## copper indium oxide (space group P4mm), at 12 GPa
GGA-PBE results
calculated VBM–CBM gap: 0.00 eV

## HfZrS4, sheet, +3% in-plane biaxial strain
PET-OMAD-S (machine-learned potential) results
E_strained − E_unstrained: 17.53 meV atom⁻¹
average in-plane stress (tensile positive): 2.359 N/m

## Mg3ZnS2Se2 (space group I4/mmm)
LAK results
remark: doubtful: it includes the strain energy of another functional's geometry
formation energy from the elements: -1.24 eV per atom

## KNbSe2 (space group P63/mmc), under biaxial strain of -1% in the (0001) plane
PET-OMAD-S (machine-learned potential) results
remark: without LO-TO splitting
top zone-centre optical mode: 305 cm^-1

## Al2PAs (space group P3m1), +1.5% uniaxial strain along [11-20]
GFN1-xTB (tight binding) results
E_strained − E_unstrained: 1.302 meV atom⁻¹
σ_uniaxial (tensile > 0): 1.273 GPa

## aluminum antimonide (space group R-3m), at 2 GPa
GGA-PBEsol results
average volume per atom: 21.6 Å3/atom
experiment: AlSb (F-43m) at ambient pressure: volume 28.86 Å³/atom (diffraction)

## Pb4S2TeSe (space group Pm)
rVV10 results
density: 7.424 g/cm³
mean nearest-neighbour (NN) spacing: 2.969 Å
lattice parameter along the a axis: 4.440 Å
length of lattice vector b: 4.405 Å
length of lattice vector c: 12.57 Å
conventional unit cell angle β: 90.59 °

## BaFeF4 (space group Cmc21)
GGA-PBEsol results
magnetic moment per atom: 0.67 μB per atom

## In2SeS (space group P63mc)
PET-MAD-S 1.6+D3(BJ) (machine-learned potential) results
C44: 9.60 GPa
polycrystalline Poisson's ratio ν (Hill average): 0.279

## Sr3ZnO4 (space group Pm-3m)
MACE-MPA-0+D3(BJ) (machine-learned potential) results
formation energy from the elements: -2.47 eV per atom

## K2BiNbO6 (space group Fm-3m)
GGA-PBE results
calculated VBM–CBM gap: 0.51 eV

## Mg3Y2Sb4 (space group P-43m)
GGA-PBE results
directionally averaged hole effective mass (harmonic mean): 0.377 m₀

## ZrGeSiN4 (space group Cm)
PBE0@PBE results
remark: doubtful: the step to a band edge, which was taken from another method's bands, may not hold here
calculated minimum direct band gap: 2.143 eV

## In3GaSe3S (space group P3m1), at 4 GPa
PET-OMAD-S+D3(BJ) (machine-learned potential) results
remark: without LO-TO splitting
top zone-centre optical mode: 307 cm^-1

## CuBr, sheet
rSCAN results
remark: doubtful
directionally averaged hole effective mass (harmonic mean): 1.515 m₀

## AlBN2 (space group P3m1), at 8 GPa
GGA-PBEsol results
lattice parameter along the a axis: 2.819 Å
length of lattice vector c: 4.633 Å
density: 3.426 g/cm³
mean nearest-neighbour (NN) spacing: 1.628 Å
minimum first-shell coordination distance d_min of Al: 1.786 Å
distance from aluminum to the furthest atom in its first coordination sphere: 1.872 Å

## V2Se5 (space group I4/mmm), at 4 GPa
GGA-PBEsol results
average volume per atom: 30.5 Å3/atom

## WS2, sheet, -1% biaxial strain in its plane
GFN1-xTB (tight binding) results
E_strained − E_unstrained: 2.653 meV atom⁻¹
average in-plane stress (tensile positive): -1.457 N/m

## TaNbCN (space group Cm)
r²SCAN results
density of states at the Fermi level: 0.512 states/eV per atom
Fermi-surface average of v_F: 3.686 10⁵ m/s

## SnGeSb4Te8 (space group Cm), under biaxial strain of -1.2% in the (001) plane
GGA-PBEsol results
E_strained − E_unstrained: 2.579 meV atom⁻¹
average in-plane normal stress (+ tensile, − compressive): -1.079 GPa

## cesium hexafluorotitanate (space group P-3m1), under biaxial strain of -0.75% in the (0001) plane
GGA-PBEsol results
remark: without LO-TO splitting
top zone-centre optical mode: 578 cm^-1

## rhombohedral barium titanate (space group R3m)
GGA-PBE results
density: 5.786 g/cm³
mean nearest-neighbour (NN) spacing: 2.052 Å
lattice parameter along the a axis: 5.726 Å
length of lattice vector c: 7.070 Å
minimum Ti–neighbor distance d_min: 1.869 Å
experiment: a = 5.656, c = 6.951 Å (rhombohedral, hexagonal axes); BaTiO3 (phase not stated): density 6.02 g/cm³ (with 0.45 wt% Fe2O3)

## cristobalite-type AlPO4 (space group I-4), on the lattice of AlAsO4
GGA-PBEsol results
calculated VBM–CBM gap: 5.60 eV
experiment: unstrained AlPO4 (phase not stated): optical gap 8.1 eV

## GeSSe, sheet
GGA-PBEsol results
remark: doubtful
electron affinity χ: 5.88 eV